1. ruthenia (RuO2) (#205), (110) facet, 3.4-Å-thick slab: AM05 work function 5.03 eV; vs observed: RuO2 (P42/mnm): work function 4.9 eV
2. dititanium trioxide (Ti2O3) (#167), (0001) facet, 6.9-Å-thick slab: GGA-PBE work function 2.94 eV; vs observed: Ti2O3 (R-3c): work function 3.9 eV (single crystal, (10-12) face, UHV cleaved)
3. TiFe (Pm-3m), (110) surface, 10.3 Å film: r²SCAN (remark: doubtful) work function 4.58 eV
4. 1T-titanium(IV) telluride (#164), two-dimensional (2D) nanosheet, 2-layer-thick film: PBE+D3(BJ) work function 4.82 eV; vs observed: TiTe2 (1T-CdI2 type, P-3m1): work function 5.5 eV ((001) face, very-low-energy electron diffraction)
5. RuIn3 (P42/mnm), (001) surface, 10.8 Å film: GGA-PBE work function 4.22 eV
6. RuAl, slab cut parallel to the (110) plane, thickness ~8 Å, Ti replacing the outermost Al atoms: LDA work function 5.06 eV
7. WMoN2 (Imm2), (100) surface, 4.3 Å film: r²SCAN+rVV10 work function 4.33 eV
8. rock-salt zirconium(III) nitride(001) slab, 6.9-Å-thick slab: vdW-DF work function 2.20 eV; vs observed: ZrN (Fm-3m): work function 3.9 eV
9. Fe3Ni2 (R-3m), (0001) surface, 12.1 Å film: GGA-PBEsol work function 3.90 eV
10. IrLaP(110) slab (#109), 5.8-Å-thick slab: r²SCAN work function 3.20 eV
11. zinc-blende GaBi (F-43m), (110) surface, 11.4 Å film: PBE+D3(BJ) work function 4.13 eV
12. aluminium (Al) (#225), (001) facet, 4.0-Å-thick slab: GGA-PBE work function 4.36 eV; vs observed: work function 4.41 eV (fcc, (001) face)
13. B20 cobalt monogermanide(001) slab, 13.9-Å-thick slab: LDA work function 4.53 eV
14. rock-salt hafnium(III) nitride(001) slab (#225), 11.3-Å-thick slab: AM05 work function 2.08 eV; vs observed: HfN (Fm-3m): work function 3.7 eV
15. plumbous oxide (PbO), neutral missing lead atom in a sheet, 36-atom host supercell: GGA-PBE (remark: doubtful) work function 4.41 eV
16. VScSi2(100) slab (#31), 5.4-Å-thick slab: GGA-PBEsol work function 3.90 eV
17. YCu, (110) film, about 7 Å thick: GGA-PBEsol work function 3.25 eV
18. Mo3TiCN(100) slab (#44), 8.5-Å-thick slab: LDA work function 4.30 eV
19. ReMnGe2(001) slab (#4), 9.6-Å-thick slab: GGA-PBEsol work function 4.66 eV
20. SnGe4C (P3m1), (11-20) surface, 3.9 Å film: PW91 work function 4.50 eV
21. RuAg(11-20) slab (#187), 4.0-Å-thick slab: RPBE work function 4.20 eV
22. monoclinic CuF2 (P21/c), (001) surface, 11.7 Å film: RPBE work function 7.10 eV
23. NiW(110) slab (#123), 3.7-Å-thick slab: LDA work function 4.69 eV
24. ZrNb2CN2 (I4/mmm), (001) surface, 20.0 Å film: GGA-PBE work function 2.79 eV
25. GaNiPdAs(010) slab (#31), 5.6-Å-thick slab: GGA-PBEsol work function 5.00 eV
26. TiAl2, (010) film, about 12 Å thick, with Ir for the outermost Al: GGA-PBE work function 3.51 eV
27. FeTeS (Pmn21), (100) surface, 3.6 Å film: optB86b-vdW (remark: doubtful) work function 4.84 eV
28. alpha-nickel sulphide(11-20) slab (#194), 6.8-Å-thick slab: r²SCAN work function 5.09 eV
29. indium(II) sulfide (InS), germanium atom occupying an indium lattice site in a sheet, doped with 12.5% germanium: GGA-PBEsol (remark: doubtful) work function 4.57 eV
30. Sn2ZnNi(11-20) slab (#164), 6.2-Å-thick slab: GGA-PBEsol work function 4.51 eV
31. rhombohedral elemental antimony(0001) slab (#166), 11.0-Å-thick slab: LDA (remark: doubtful) work function 4.58 eV; vs observed: Sb (rhombohedral, R-3m): work function 4.6 eV
32. SnSb2Te4, P substituting for Te (6-fold site) in a sheet, 25% P: TPSS work function 4.87 eV